DFT results

diamond-cubic Ge in Fd-3m by LDA → Voigt–Reuss–Hill shear modulus 55.36 GPa, Hill-averaged Young's modulus 132.5 GPa, single-crystal elastic constant C11 128.0 GPa, single-crystal elastic constant C12 45.40 GPa, single-crystal elastic constant C44 67.35 GPa; vs observed: shear modulus = 54.5 GPa (isotropic aggregate from single-crystal elastic constants), Young's modulus = 130.3 GPa (298 K, quasi-isotropic), C11 = 129 GPa (cubic, single crystal, 298 K), C12 = 48 GPa (cubic, single crystal, 298 K), C44 = 67.1 GPa (diamond structure)
Ti4AlInN2 in P-6m2, #187 by r2SCAN → E_f -1.26 eV per atom
wurtzite ZnS by revPBE → computed band gap Eg 2.10 eV; vs observed: band gap = 3.91 eV (2H, 2 K, gap at Gamma)
H2YGaO4 in Pm, #6, -1% biaxial strain in the (001) plane by PBE → V/N 9.9 Å³ per atom
Cu2FeSnS4 in Fmm2, #42, +1.5% uniaxial strain along [100] by MACE-MPA-0 (machine-learned potential) → energy difference ΔE with respect to the unstrained lattice 0.887 meV per atom, longitudinal stress in uniaxial tension (+) or compression (−) 0.945 GPa
W2Ti2C3Si in P-3m1, #164 by PW91 → density of states N(E) averaged over approximately EF ± 0.4 eV 0.397 states/eV per atom
NaGaOS in P3m1, #156 by PBEsol (remark: doubtful) → average electron speed at the Fermi level 3.182 10⁵ m/s
Mo in Im-3m, #229 by SCAN → V/N 15.6 Å³ per atom; vs observed: volume = 15.58 Å³/atom (diffraction)
Ca2BiTaO6 in Pmm2, #25 by PBEsol → computed band gap Eg 1.56 eV
ScGaAl2N4 in Pm, +0.75% uniaxial strain along [010] by PBEsol → longest Sc–X distance (X = first-shell neighbor) 2.127 Å, mean ε_trans -0.220 %
antiperovskite Mn3PdN, spins ferromagnetic by PBE → unit-cell edge length a 3.938 Å, density 7.757 g cm⁻³, mean NN distance 2.132 Å; vs observed: Mn3PdN (cubic antiperovskite, Pm-3m): a = 3.979 Å
InAu7O4 in C2/m, #12 by PBE → conduction-band effective mass 0.74 m_0
pyrite-type OsS2 in Pa-3 by r2SCAN → V/N 14.9 Å³ per atom; vs observed: volume = 14.79 Å³/atom (diffraction)
wurtzite ZnO in P63mc, #186 by PBEsol → incompressibility 146 GPa; vs observed: bulk modulus = 143 GPa (wurtzite)
Rb2GeS3 in C2/m, #12, +0.5% biaxial strain in the (100) plane by PBE → energy difference ΔE with respect to the unstrained lattice -0.063 meV per atom, direction-averaged in-plane stress σip (positive for tension) 0.148 GPa
Ti4Co5Ni in P4/mmm, #123 by EAM (force field) (remark: doubtful: it relaxed to a cell whose proportions differ from the given one's by over 8%) → V/N 13.5 Å³ per atom
SnMgSSe in Pmm2, #25, on the lattice of PbMgSSe by PBE → conduction-band effective mass 0.47 m_0
Zr3V2S2Se8 in P3m1, #156 by vdW-DF-cx → density of states N(E) averaged over approximately EF ± 0.4 eV 0.430 states/eV per atom, spin polarization near EF 60.87 %, largest single-site spin moment (m_max) 1.338 Bohr magnetons
PdSeS in P21/c, #14 by PET-MAD-S 1.6 (machine-learned potential) (remark: doubtful: it includes the strain energy of another functional's geometry) → E_f -0.33 eV per atom
CdHgSe2 in P3m1, #156 by MACE-MPA-0 (machine-learned potential) → V/N 30.7 Å³ per atom
AuNi3 in R-3m, #166, on the lattice of AuCu3 by PBEsol → mean NN distance 2.513 Å, average Ni-site bond length (12 nearest neighbors) 2.622 Å
YCd3 in Fm-3m, #225, at 1 GPa by LDA → V/N 20.6 Å³ per atom; vs observed: YCd3 (Fm-3m) at ambient pressure: volume = 25.45 Å³/atom (diffraction)
Rb4PtPdC4 in P-3m1, #164, +3% biaxial strain in the (0001) plane, other dimensions held by PBE0@PBE → computed band gap Eg 2.91 eV
Ca3PSb in Pmm2, #25 by PBEsol → E_f -0.89 eV per atom